compound	space group	case	theory	result	measured
ZnAlInS2Te2	C2	-	B3LYP	calculated smallest direct gap 2.137 eV	-
orthorhombic CdBe4S3Te2	Imm2	-	TPSSh	calculated smallest direct gap 2.022 eV	-
rhombohedral In3Al4P4As3	R3m	-	HSE06 hybrid DFT	calculated smallest direct gap 1.512 eV	-
tetragonal Ta4Os2NiPdSn4	I-4	+1.5% (001) biaxial strain	r²SCAN+rVV10	calculated smallest direct gap 0.984 eV	-
rhombohedral Ba2TlNbO6	R-3	-	r²SCANh	calculated smallest direct gap 3.739 eV	-
orthorhombic BaPbSn2O6	Amm2	-	AM05	calculated smallest direct gap 1.647 eV	-
Y5AgSe8	I-4	-	HSE06 hybrid DFT	calculated smallest direct gap 2.608 eV; median energy of the optical transitions 5.272 eV	-
rhombohedral CdZn6Se7	R3m	-	DFT (PBEsol)	calculated smallest direct gap 0.838 eV	-
hexagonal La2Se2HF	P-6m2	-	HSE06 hybrid DFT	calculated smallest direct gap 2.927 eV; hole mass (harmonic mean over directions) 0.903 m_e; shear modulus (Hill average) 48.74 GPa; Young's modulus (Hill average) 121.5 GPa; elastic constant C11 158.8 GPa; elastic constant C12 62.19 GPa	-
orthorhombic In2GaAlN4	Amm2	[100] axis strained uniaxially by +1%	DFT (PBEsol)	calculated smallest direct gap 0.671 eV	-
orthorhombic Ti2N2S	Cmc21	[001] axis strained uniaxially by -2%	GW (G0W0 from r²SCAN)	calculated smallest direct gap 2.738 eV	-
orthorhombic ordered Sn0.5Ge0.5Se	Pmn21	under uniaxial strain of +1% in the [100] direction, other dimensions fixed	DFT-LDA	calculated smallest direct gap 0.879 eV	-
orthorhombic Ga3AlPAs3	Pmm2	[100] axis strained uniaxially by +1.5%	HSE06 hybrid DFT	calculated smallest direct gap 1.885 eV; energy relative to the unstrained cell 1.820 meV/atom; uniaxial stress, positive in tension 1.896 GPa	-
GaAlPAs	Pmm2	+1.5% biaxial strain in the (100) plane	QSGW	calculated smallest direct gap 2.234 eV	-
monoclinic In5AlP6	Pm	+0.75% (010) biaxial strain	HSE06 hybrid DFT	calculated smallest direct gap 1.630 eV; hole mass (harmonic mean over directions) 0.227 m_e; energy relative to the unstrained cell 1.176 meV/atom; mean in-plane stress, positive in tension 1.061 GPa	-
cubic Cs2RbAsF6	Fm-3m	-2.4% (110) biaxial strain	r2SCAN meta-GGA	calculated smallest direct gap 4.969 eV	-
VNO2F6	Cmmm	at 1 GPa	r²SCAN+D3(BJ)	calculated smallest direct gap 3.494 eV	-
triclinic Ag2ZnBr2I2	P1	-	HSE06 hybrid DFT	calculated smallest direct gap 3.199 eV; shear modulus (Hill average) 5.98 GPa; Young's modulus (Hill average) 15.53 GPa; Poisson's ratio (Hill average) 0.299; longitudinal speed of sound in a polycrystal 2.083 km/s; transverse speed of sound in a polycrystal 1.116 km/s	-
monoclinic AlGaTeSSe	Pc	+1.12% [100]/[010] shear strain	TASK	calculated smallest direct gap 2.880 eV	-
hexagonal NaNbTe2	P-6m2	-	PBEsol+SOC	calculated smallest direct gap 0.832 eV	-
α-Y2Si2O7	-	-	HSE06 hybrid DFT	calculated smallest direct gap 6.684 eV	-
B-Ta2O5	-	[100] axis strained uniaxially by -1.5%	r2SCAN meta-GGA	calculated smallest direct gap 3.901 eV	unstrained Ta2O5 (Amm2): band gap = 4.0 eV (powder, diffuse reflectance)
tetragonal BiSeO	I4/mmm	-	revM06	calculated smallest direct gap 2.909 eV	-
trigonal CsZnCoH6	P312	at 3 GPa	r2SCAN meta-GGA	calculated smallest direct gap 2.210 eV	-